r2SCAN meta-GGA predicts that Y2TiIn2 (Immm) has a spin polarization near the Fermi level of 40.97 %, an intraband plasma frequency ω_p (isotropic average) of 2.418 eV and a (ρλ)_avg over directions of 32.90 10⁻¹⁶ Ω m².
WC predicts that AuZn (P-6m2) (in the AuAl lattice) has an electronic density of states near the Fermi level (within about 0.2 eV) of 0.394 states/eV per atom.
HSE06 hybrid DFT gives MgLaIrGe2 (I-4m2) a volume of 19.5 Å3/atom.
r2SCAN meta-GGA gives ordered W0.5Mo0.5 (Cmmm) an electron-phonon coupling constant λ of 0.334 and an electron mean free path (EMFP) at 300 K of 15.67 nm.
DFT (PBEsol) gives BeZnS2 (P3m1) (-2% axial strain in the [1-100] direction) a total energy per atom referenced to zero strain of 2.638 meV per atom and a uniaxial stress σ (positive in tension) of -2.328 GPa.
r2SCAN meta-GGA predicts that Sr3GeO4 (Amm2) has a lowest q = 0 optical phonon frequency ν_opt (minus sign if imaginary) of -299.1 cm-1.
DFT (PBEsol) gives Mo2VC (P63/mmc) a net magnetization of 0.16 μB/atom.
r2SCAN meta-GGA predicts that In3Ga2AsBi4 (Imm2) (in the In3Ga2AsSb4 lattice) has an electronic density of states near the Fermi level (within about 0.2 eV) of 0.035 states/eV per atom.
MACE-MPA-0 (machine-learned potential) predicts that rutile PbO2 (uniaxial strain ∥ [100]: +1.5%, transverse dimensions constant) (remark: without LO-TO splitting) has a highest phonon wavenumber at q = 0 (without LO–TO splitting) of 593 cm-1. In the lab, unstrained PbO2 (P42/mnm) shows a highest zone-centre phonon of 653 cm⁻¹ (Raman).
r2SCAN meta-GGA predicts that In3Ga2AlN6 (P3m1) has a calculated E_g (direct) of 0.569 eV.
DFT (PBEsol) gives LaY3Te4F4 (P2/m) (remark: doubtful: the gap is so narrow that the bands may be inverted) a conduction-band effective mass of 0.34 m₀.
HSEsol+SOC predicts that V2W3C5 (Amm2) has an electronic density of states near the Fermi level (within about 0.2 eV) of 0.466 states/eV per atom.
DFT (PBEsol) predicts that B6AlP5As2 (R3m) has a formation energy from the elements of -0.22 eV/atom.
MACE-MPA-0 (machine-learned potential) gives In2Ga3P3S3 (Pmm2) (remark: without LO-TO splitting) a highest phonon wavenumber at q = 0 (without LO–TO splitting) of 363 cm-1.
DFT (PBEsol) gives Ca2GeS3 (P-3m1) an average electronic part of the relative permittivity of 7.681 and a mean long-wavelength refractive index of 2.772.
PBEsol+D3(BJ) gives Li2ZnCl2Br2 (Cmmm) (remark: without LO-TO splitting) a highest phonon wavenumber at q = 0 (without LO–TO splitting) of 370 cm-1.